Calculated properties

Task: estimate the r2SCAN+rVV10 result for Cr2OSI2 (space group Pmm2, orthorhombic).
Answer: maximum site-projected spin moment 3.105 μB

Task: estimate the r2SCAN meta-GGA result for Li3VP2O8 (space group C2/m, monoclinic).
Answer: maximum site-projected spin moment 1.870 μB

Q: What does r2SCAN meta-GGA give for LaAgVO4 (space group P4/nmm, tetragonal)?
A: The maximum site-projected spin moment is 0.920 μB.

Q: What does DFT (PBE) give for HfZr2VS8 (space group P-4m2)?
A: The maximum site-projected spin moment is 1.372 μB.

Q: What does DFT (PBE) give for Ta4Ni2B (space group Fd-3m, cubic)?
A: The maximum site-projected spin moment is 0.000 μB.

Q: What does DFT (PBE) give for V3Fe2Si (space group Fd-3m, cubic)?
A: The maximum site-projected spin moment is 0.130 μB.

Q: What does r2SCAN meta-GGA give for RbCoRe2O8 (space group P-3m1, trigonal)?
A: The maximum site-projected spin moment is 2.190 μB.

Q: What does DFT (PBEsol) give for AuNi2 (space group I4/mmm, tetragonal) (opposite spins on successive (100) layers)?
A: The maximum site-projected spin moment is 0.000 μB and the energy with respect to the ferromagnetically initialized state is 18.77 meV per Ni atom.

Task: estimate the DFT (PBE) result for Rh21Pd6Ni (space group P4mm).
Answer: maximum site-projected spin moment 0.820 μB

Task: estimate the PBE+U result for Eu2YGe3Si2 (space group Fdd2, orthorhombic).
Answer: maximum site-projected spin moment 6.710 μB

Task: estimate the DFT (PBEsol) result for BaPbFeBiO6 (space group F-43m, cubic).
Answer: maximum site-projected spin moment 2.463 μB

Q: What does revPBE give for YFeO3 (space group R3c)?
A: The maximum site-projected spin moment is 3.715 μB.

Task: estimate the PBE+U result for NaV3NbO9 (space group Pmn2_1, orthorhombic).
Answer: maximum site-projected spin moment 1.060 μB

Task: estimate the RPBE result for trirutile-type lithium hexafluoromolybdate(IV) (space group P4_2/mnm, tetragonal).
Answer: maximum site-projected spin moment 1.691 μB

Measurements on AgCrS2 (R3m) find an ordered moment of 2.66 μB (for Cr, at 1.5 K, by neutron diffraction, on a powder).
Task: estimate the PBEsol+U result for silver chromium disulfide (space group P-3m1, trigonal) (using the NaCrS2 cell parameters).
Answer: maximum site-projected spin moment 2.962 μB

Measurements on FePS3 (C2/m) find an ordered moment of 4.52 μB (monoclinic layered, single crystal, for Fe, 2 K, single-crystal neutron diffraction).
Q: What does rev-vdW-DF2+U give for iron phosphorus trisulfide (space group C2/m, monoclinic)?
A: The maximum site-projected spin moment is 3.695 μB.